First-principles data

| formula | space group | system | theory | remark | result | experiment |
|---|---|---|---|---|---|---|
| rock-salt MgSe | - | -2% uniaxial strain parallel to [111] | HSE06 | - | average volume per atom 20 Å³/atom | - |
| TaTi$_{2}$Ru$_{3}$ | P4/mmm | - | PET-OMAD-S (machine-learned potential) | - | formation enthalpy -0.6 eV atom⁻¹ | - |
| NaZnSeH | R$\bar{3}$m | under biaxial strain of +0.75% in the (11$\bar{2}$0) plane | r2SCAN | - | static relative permittivity 10 | - |
| YAuOS | Cmme | - | r2SCAN | - | formation enthalpy -2.2 eV atom⁻¹ | - |
| NbWGe$_{2}$Si$_{2}$ | C2/m | - | r2SCAN | - | theoretical electronic band gap 0.0 eV | - |
| Ti$_{3}$InO | Pm$\bar{3}$m | - | r2SCAN | - | theoretical electronic band gap 0.0 eV | - |
| VPdS$_{2}$ | P$\bar{6}$m2 | - | PBEsol | - | density of states within about 0.2 eV of the Fermi energy 0.537 states/eV per atom; mean Fermi speed 3.213 10⁵ m/s; shear modulus (VRH average) 60.78 GPa; Hill Young's modulus E$_{H}$ 158.1 GPa; elastic stiffness c11 187.3 GPa; elastic stiffness c12 60.60 GPa | - |
| Sc$_{2}$AlN$_{3}$ | Immm | at 2 GPa | SCAN0 | - | theoretical direct band gap 3.868 eV | - |
| ordered Ga$_{1.5}$Al$_{0.5}$NAs | Cmm2 | - | PBEsol | - | formation enthalpy -0.2 eV atom⁻¹ | - |
| Hf$_{2}$TiSe$_{6}$ | C2/m | - | rVV10 | - | shear modulus (VRH average) 22.08 GPa; Hill Young's modulus E$_{H}$ 54.94 GPa; Voigt-Reuss-Hill Poisson ratio ν$_{VRH}$ 0.244 | - |
| ScHfRu2 | Immm | - | r2SCAN | - | average volume per atom 16 Å³/atom | - |
| NaLi$_{2}$BN$_{2}$ | I4/mmm | - | optB88-vdW | - | average volume per atom 11 Å³/atom | - |
| In$_{4}$N$_{3}$As | Pmm2 | - | LDA | - | formation enthalpy -0.1 eV atom⁻¹ | - |
| tetragonal BaPbO$_{3}$ | I4/mcm | - | r2SCAN | - | average volume per atom 16 Å³/atom | BaPbO3 (C2/m): volume 15.47 Å³/atom (diffraction) |
| Pt | Cmcm | - | optB88-vdW | - | theoretical electronic band gap 0.0 eV | Pt (phase not stated): band gap 0 eV (a metal, no gap) |
| Cs$_{2}$SrMgBr$_{6}$ | Fm$\bar{3}$m | - | MACE-MPA-0 (machine-learned potential) | - | bulk modulus 20 GPa | - |
| YRhH$_{6}$ | R$\bar{3}$m | - | HSE12s | - | theoretical direct band gap 3.080 eV | - |
| Mo$_{3}$AsP$_{2}$ | R32 | - | TM | - | formation enthalpy -0.6 eV atom⁻¹ | - |
| β-cristobalite SiO2 | I-42d | - | HSE06+BSE | - | binding energy of the lowest zero-momentum exciton 1.477 eV; index of refraction n at a wavelength of 589 nm accounting for electron-hole attraction 1.518 | SiO2 (quartz, P3121): refractive index 1.553 (at 589.3 nm, 293 K); SiO2 (α-quartz, P3121): exciton binding energy 0.6 eV (single crystal, approximate, absorption edge minus first exciton peak) |
| MgLuZn | P-62m | - | PBEsol | - | lattice parameter along the a axis 7.257 Å; c 4.101 Å; calculated density 7.049 g/cc; average nearest-neighbour interatomic distance 2.828 Å | - |
| TiIr | Cmmm | - | PET-OMat-S (machine-learned potential) | - | shear modulus (VRH average) 71.05 GPa; Hill Young's modulus E$_{H}$ 191.9 GPa; Voigt-Reuss-Hill Poisson ratio ν$_{VRH}$ 0.351; longitudinal acoustic velocity (polycrystalline average) 4.835 km s⁻¹; polycrystalline shear wave velocity 2.318 km s⁻¹; Debye temperature Θ$_{D}$ from the average sound velocity 314.1 K | - |
| Ba$_{2}$AuInO$_{4}$ | P4/mmm | - | rMGGAC | - | electron effective mass m* 0.77 mₑ | - |
| Y$_{2}$Ni$_{2}$Ga | Immm | biaxially strained by +1.5% in the (001) plane, cell otherwise fixed | PBEsol | without LO-TO splitting | top zone-centre optical mode 194 1/cm | - |
| BaSrMgMoO$_{6}$ | F$\bar{4}$3m | at 10 GPa | r2SCAN | - | lowest optical-branch frequency at the BZ center (negative for an imaginary mode) 11.49 1/cm; ε$_{∞}$ (isotropic average) 4.548; n$_{avg}$ (long-wavelength limit, mean over directions) 2.133; extraordinary minus ordinary refractive index 0.000 | - |